Within SCAN+rVV10, Sc2Cr2CSi2 (space group C2/m) (at 4 GPa) is found to have an electronic DOS in a window of about ±0.2 eV centered on the Fermi energy of 0.328 states/eV per atom.

Within DFT-HSE06, cubic HfTa (space group Pm-3m) (-1.5% biaxial strain parallel to (001)) (remark: doubtful) is found to have a strain energy E_s of -9.299 meV/atom.

Within DFT-r2SCAN, monoclinic gallium(III) selenide (under uniaxial strain of +0.5% in the [010] direction) is found to have an atomic volume of 25.2 Å³/atom. Measurements on unstrained Ga2Se3 (Cc) find a volume of 24.56 Å³/atom (diffraction).

hexagonal Pt2Zn4InSi (space group P-6m2) was studied in DFT-PBEsol, where its enthalpy of formation equals -0.26 eV atom⁻¹.

MgVO3 (space group Cmcm) (-1% biaxial strain in the (010) plane) was studied in DFT-HSE06, where its strong-absorption onset (α = 10 μm⁻¹) equals 4.290 eV, its reflectance (589 nm) equals 7.971 %, its refractive index at 589 nm equals 1.787, its 589 nm extinction coefficient equals 0.000, its refractive index at 193 nm equals 2.149 and its 193 nm extinction coefficient equals 0.003.

Within DFT-r2SCAN, stannite-type CuMn2InSe4 (space group I-42m) (-1% uniaxial strain along [110]) is found to have a theoretical smallest direct gap of 1.193 eV.

tetragonal CrRuIr2 (space group P4/mmm) was studied in DFT-PBEsol, where its minimum optical phonon frequency ω_min at the Γ point (imaginary modes negative) equals 104.4 1/cm.

orthorhombic V3Sb (space group Cmcm) was studied in PET-OMAD-S (machine-learned potential), where its enthalpy of formation equals -0.13 eV atom⁻¹.